Computed values

- Hg3S2Se(010) surface in Cm, thickness t = 19.0 Å: GGA-PBEsol mean NN distance 2.530 angstrom, film thickness t from the outermost nuclear positions 17.45 angstrom, minimum interatomic distance 2.466 angstrom
- TiWGe(10-10) surface in P-62m, thickness t = 12.1 Å: GGA-PBE electronic density of states near the Fermi level (within about 0.2 eV) 0.776 states/eV per atom
- Ga2Al2AsSb3 in Pm: PBEsol0 calculated band gap E_g 1.7 eV
- MnNiSeTe(11-20) surface in P3m1, thickness t = 7.8 Å: PET-OMat-S (machine-learned potential) surface formation energy 0.2 J/m^2
- Sb8TeS11, atomically thin sheet: PET-MAD-S 1.6 (machine-learned potential) enthalpy of formation -0.2 eV atom⁻¹
- AuCuSb in Pmm2, (010) surface, 6.3 Å film: GGA-PBEsol mean NN distance 2.636 angstrom, film thickness t from the outermost nuclear positions 4.176 angstrom, minimum interatomic distance 2.532 angstrom
- HfZr3CN3 in Amm2: GGA-PBE enthalpy of formation -1.6 eV atom⁻¹
- CaCd3C4O12 in P-1: r²SCAN average volume per atom 12 A^3/atom
- LuN(001) surface in Fm-3m, thickness t = 7.0 Å: GGA-PBEsol mean NN distance 2.281 angstrom, film thickness t from the outermost nuclear positions 4.575 angstrom, minimum interatomic distance 2.274 angstrom
- Sc2MgO4 in Fd-3m, neutral O vacancy, 28-atom supercell, elemental reference states: AM05 (remark: doubtful: it includes the strain energy of another functional's geometry) formation enthalpy 6.8 eV
- Cd(110) surface in I4/mmm, thickness t = 13.6 Å: GGA-PBEsol E_vac − E_F 4.0 eV; vs measured: Cd (P63/mmc): work function = 4.08 eV
- Pb3Sn3S3Te2Se in Cm: GGA-PBEsol frequency of the highest optical mode at Γ in the computed cell 172.0 cm^-1, energy relative to the composition-weighted average of PbSnSSe and PbSnSTe in their R3m forms 6.063 meV atom⁻¹
- Sn2WCrS8 in Pmm2: r²SCAN electronic density of states near the Fermi level (within about 0.4 eV) 0.376 states/eV per atom
- Ta, (001)-oriented film, t ≈ 10 Å, outermost Ta atoms replaced with Fe: GGA-PBEsol E_vac − E_F 4.3 eV
- ZrTiN2 in P4/mmm, neutral Zr vacancy, 32-atom supercell, elemental reference states: PET-OMat-S (machine-learned potential) formation enthalpy 3.5 eV
- ScAl2Ga3As6 in P31m, Mg at the Al position, 1-in-6 replacement: revPBE (remark: doubtful: it includes the strain energy of another functional's geometry) substitution energy E_sub 1.0 eV
- CdHfCl6 in R3, atomically thin sheet, layer count 3: PBE+D3(BJ) (remark: doubtful: the reference from which the result counts may be unsound) E_vac − E_VBM 8.0 eV
- MoTe2 in P21/m, sheet, 1 layer: PET-OMAD-S (machine-learned potential) (remark: doubtful: it includes the strain energy of another functional's geometry) enthalpy of formation -0.2 eV atom⁻¹
- Mn2IrAu(110) surface in P4/mmm, thickness t = 7.9 Å: GGA-PBEsol (remark: not the ground state) electronic density of states near the Fermi level (within about 0.2 eV) 1.149 states/eV per atom, spin polarization near the Fermi level 12.97 %, highest spin moment of any atom 3.760 Bohr magnetons
- Bi2Te3, neutral Te vacancy (6-fold site) in a sheet, 35-atom cell: GGA-PBEsol E_vac − E_VBM 4.7 eV
- K2ZrO3 in Pnma, neutral He interstitial, 24-atom supercell, elemental reference states: r²SCAN formation enthalpy 0.6 eV
- La2Zn6Sn3 in P-62m: r²SCAN average volume per atom 22 A^3/atom
- InSb2Ga6Al3P12 in C2: r²SCAN enthalpy of formation -0.3 eV atom⁻¹
- CoPtCu5 in Cm: GGA-PBEsol minimum interatomic distance 2.477 angstrom